First-principles data

We ran HSE03 on neutral Sc(Ga) (site 2 of 2) in Sc4PdGa3 (P4/mmm) (32-site supercell) and found that its density of states within about 0.4 eV of the Fermi energy is 0.569 states/eV per atom.
We ran r²SCAN on Ti6V6MnCu2 (Fmmm) and found that its density of states within about 0.4 eV of the Fermi energy is 1.154 states/eV per atom and its energy of mixing ΔE_mix (reference states: Ti2V2Mn and Ti2V2Cu, both in space group I4/mmm) is 3.547 meV/atom.
When Ta2W3S5Se5 (Cm) is calculated with optB88-vdW, the density of states within about 0.4 eV of the Fermi energy is 0.257 states/eV per atom.
When Co(Ni) in CeNi2Ge2 (I4/mmm) (Co doping level: 25%) is calculated with PBEsol, the density of states within about 0.4 eV of the Fermi energy is 1.975 states/eV per atom, the spin polarization near the Fermi level is 13.30 %, the total magnetic moment per cell is 1.898 μB and the highest spin magnetic moment among all atomic sites is 0.925 μB.
When neutral V(Te) (site 1 of 6) in WMo3S2Te6 (Pm) (24-site supercell) is calculated with LDA, the density of states within about 0.4 eV of the Fermi energy is 0.447 states/eV per atom.
We ran HSE06 on Al(Pt) (site 5 of 5) in TaPt14Cu (P4/mmm) (Al doping level: 7.14%) and found that its density of states within about 0.4 eV of the Fermi energy is 0.563 states/eV per atom.
When Pd(Ru) in YRuSi (P4/nmm) (sublattice concentration 1/8) is calculated with LDA, the density of states within about 0.4 eV of the Fermi energy is 0.625 states/eV per atom.
We ran r2SCAN+rVV10 on Ni(Pt) in ScHfPt (Pnma) (sublattice concentration 1/8) and found that its density of states within about 0.4 eV of the Fermi energy is 0.634 states/eV per atom.
We ran WC on neutral V(Ge) in tetragonal GeP (I4mm) (32-site supercell) and found that its density of states within about 0.4 eV of the Fermi energy is 0.274 states/eV per atom.
When Ga(Si) (next to 4 Hf and 5 Pd) in HfPdSi (P21/m) (sublattice concentration 1/12) is calculated with PBEsol, the density of states within about 0.4 eV of the Fermi energy is 0.310 states/eV per atom.
When Y2Cr2C3 (C2/m) is calculated with OFR2, the density of states within about 0.4 eV of the Fermi energy is 0.615 states/eV per atom.
When a neutral Si vacancy (5-fold site) in CaNiSi3 (I4mm) (25-atom cell) is calculated with MS-B86bl, the density of states within about 0.4 eV of the Fermi energy is 0.274 states/eV per atom.
When ScHf2Si2 (P4/mbm) is calculated with r²SCAN, the density of states within about 0.4 eV of the Fermi energy is 0.749 states/eV per atom.
We ran BEEF-vdW on Sc8GaB18 (R-3m) (dopants on mutually distant sites) and found that its density of states within about 0.4 eV of the Fermi energy is 0.276 states/eV per atom.
We ran HSE06 on Hf(Zr) in ZrIr2Pd (P4/mmm) (sublattice concentration 1/8) and found that its density of states within about 0.4 eV of the Fermi energy is 0.500 states/eV per atom.
We ran r²SCAN on UAsS (P4/nmm) and found that its density of states within about 0.4 eV of the Fermi energy is 0.759 states/eV per atom, its spin polarization near the Fermi level is 77.88 % and its highest spin magnetic moment among all atomic sites is 2.545 μB. Measurements on it find an ordered moment of 1.24 μB (for U, by neutron scattering).
We ran HSE06 on Ta6CoSn2 (P31m) and found that its density of states within about 0.4 eV of the Fermi energy is 0.421 states/eV per atom.
We ran r2SCAN+rVV10 on neutral V(La) (15-fold site) in La3Cu3Al (P21/m) (28-site supercell) and found that its density of states within about 0.4 eV of the Fermi energy is 0.833 states/eV per atom.
When AuCu5Ga2 (I4/mmm) is calculated with HSE06, the density of states within about 0.4 eV of the Fermi energy is 0.236 states/eV per atom.
When Ti2ZnAl2Ga (P2/m) is calculated with HSE06, the density of states within about 0.4 eV of the Fermi energy is 0.323 states/eV per atom and the energy of mixing ΔE_mix (reference states: Ti2ZnAl3 and Ti2ZnGa3, both in space group Cmmm) is -7.563 meV/atom.
We ran r2SCAN+SOC on neutral C(i) in Ba6AgN (R-3) (32-site supercell) and found that its density of states within about 0.4 eV of the Fermi energy is 1.060 states/eV per atom.
We ran optB88-vdW on Se(S) (4-fold site) in Ir3S8 (R-3) (sublattice concentration 1/24) and found that its density of states within about 0.4 eV of the Fermi energy is 0.296 states/eV per atom.
We ran r²SCAN on Al(Ga) in Hf4AuGaN2 (P-6m2) (sublattice concentration 1/4) and found that its density of states within about 0.4 eV of the Fermi energy is 0.337 states/eV per atom.
When Ir4Rh6Ni3Pt (P1) is calculated with LDA, the density of states within about 0.4 eV of the Fermi energy is 1.402 states/eV per atom.